Calculated properties

When RuP4 (C2221) is calculated with LAK, the average volume per atom is 16.0 A^3/atom. When RuP4 (P-1) is measured, the volume is 15.44 Å³/atom (diffraction).
When Cd2Zn3S2Te3 (R3m) (at 0.5 GPa) is calculated with GGA-PBEsol, the average volume per atom is 26.3 A^3/atom.